Na2GeMoN4 in I-4, no. 82, +1.6% uniaxial strain along [001]; DFT (PBEsol); lowest optical phonon at the zone centre (negative if imaginary): 131.1 cm⁻¹; mean electronic relative permittivity: 5.639; long-wavelength refractive index (mean over directions): 2.375; birefringence (extraordinary less ordinary index): 0.047
LiSe8 in C2, no. 5; DFT (r2SCAN); energy of formation: -0.11 eV per atom
Mg7Zn in Fm-3m, no. 225; DFT (PBEsol); energy of formation: 0.02 eV per atom
In3GaNAs3 in R3m, no. 160; hybrid DFT (HSE06); volume: 24.1 Å³ per atom
D022 NbPd3, -1% biaxial strain in the (110) plane; DFT (r2SCAN); lattice constant a: 3.898 Å; lattice constant c: 7.947 Å; density: 11.34 g/cm³; mean distance to the nearest neighbour: 2.731 Å; shortest distance from Nb to its first shell of neighbours: 2.731 Å; longest distance from Nb to its first shell of neighbours: 2.783 Å [observed: unstrained NbPd3 (I4/mmm): a = 3.895, c = 7.913 Å (diffraction)]
chalcopyrite silver indium diselenide in I-42d, no. 122; hybrid DFT (HSE06); energy of formation: -0.56 eV per atom [observed: formation enthalpy -241.8 kJ/mol]
LaRuGe3 in I4mm, no. 107; DFT (r2SCAN); volume: 20.0 Å³ per atom
SrSc2S4 in I422; RS-DDH; calculated smallest direct gap: 3.168 eV
PbSn3S4 in Cmmm; hybrid DFT (HSE06); energy of formation: -0.38 eV per atom
In3Al2NSb4 in Imm2, no. 44; rMS-RPBEl (remark: doubtful: it includes the strain energy of another functional's geometry); energy of formation: -0.08 eV per atom
AuAsTe4 in C2/m, -0.75% uniaxial strain along [100]; optB86b-vdW; density of states within about 0.2 eV of the Fermi level: 0.475 states/eV per atom
Cu2CdTiS2Se2 in Fmm2; PET-OMat-S+D3(BJ) (machine-learned potential); volume: 21.2 Å³ per atom
Ga7P5Sb2 in R3m, no. 160; DFT (r2SCAN); density: 4.662 g/cm³; mean distance to the nearest neighbour: 2.394 Å; lattice constant a: 3.991 Å; lattice constant c: 68.67 Å; mean distance from the Ga site to its 4 nearest neighbours: 2.450 Å
Sc4PSe3 in Pm-3m, no. 221, +2% biaxial strain in the (111) plane; HSE03; volume: 20.1 Å³ per atom
Li2SiS3 in Cmc21, no. 36, at 4 GPa; r2SCAN+D3(BJ); static permittivity: 6.3
BaSrLa2Zn4Si4 in C2/m; DFT (PBEsol); longitudinal speed of sound in a polycrystal: 4.914 km/s; transverse speed of sound in a polycrystal: 2.958 km/s; elastic Debye temperature: 341.9 K